Simulation summary

| Formula | Space group | Case | lab value | Theory | Remark | Result |
|---|---|---|---|---|---|---|
| CaMn₂SnO₆ | R3 | - | - | MS-PBEl | - | largest atomic spin magnetic moment 4.326 μ_B |
| PuO | R3̄m | neutral V_Pu, 28-atom cell | - | r²SCAN | doubtful | DOS near EF (about ±0.4 eV) 0.756 states/eV per atom; spin polarisation near the Fermi level -4.51 % |
| LiC₂HO₂ (010) | P1̄ | 14.1 Å film | - | HSE06@PBE | - | calculated min. direct gap 4.487 eV |
| Ba₂SnBi₂ | P4/mbm | - | - | PET-OMAD-S (machine-learned potential) | without LO-TO splitting | top zone-centre optical mode 114 cm-1 |
| AlB₂N₃ | Pm | S_N (site 4 of 6), 1 in 36 | - | HSE06 | - | calculated maximum bandgap in the neighbourhood of the Fermi energy 3.545 eV; calculated energy gap between occupied and unoccupied states 0.000 eV |
| IrNi₅ | C2/m | - | - | PBEsol | - | shortest interatomic distance 2.470 Å |
| MgPb₂SSe₂ (100) | Imm2 | 6.1 Å film | - | LDA | - | calculated energy band gap 0.00 eV |
| Cu₂ZnSiS₃Se (010) | Cm | 3.7 Å film | - | HSE06 | - | CBM depth below vacuum 3.13 eV |
| Pd2NiAu3Sn6 | C2/m | (100) surface, 10.8 Å film | - | PBEsol | - | DOS near EF (about ±0.2 eV) 0.511 states/eV per atom |
| Ag₂CuSnSe₄ | I4̄ | - | - | GAM | - | DOS near EF (about ±0.4 eV) 0.573 states/eV per atom |
| In2Ga6As3Sb5 | Fmm2 | neutral Ga-on-In antisite, 32-atom cell | - | r²SCAN | - | avg. 1NN radial relaxation around the defect (+ outward, − inward) -0.128 Å; maximum host-atom displacement Δr_max 0.138 Å |
| TiVMo₂Pd₂ | Imma | - | - | vdW-DF2 | doubtful: it includes the strain energy of another functional's geometry | alloy formation enthalpy from the P4/nmm parent compounds VMoPd and TiMoPd -9.925 meV/atom |
| WV₂IrO₈ (010) | Imm2 | 9.9 Å film | - | HSE06 | - | calculated energy band gap 0.00 eV |
| dicopper tin trisulfide (010) | Fdd2 | 5.7 Å film | Cu2SnS3 (Cc): ionisation energy 5.18 eV (powder, photoemission yield spectroscopy) | r²SCAN | - | valence band maximum below the vacuum level 5.05 eV |
| SrAgSi | P6₃/mmc | K_Sr, 1 in 8 | - | r2SCAN+SOC | doubtful: it includes the strain energy of another functional's geometry | substitutional energy 1.99 eV |
| Ru₂Ir₂CuAl₃ (112̄0) | R3̄m | 4.2 Å film | - | PBEsol | - | specific surface energy 2.52 J m⁻² |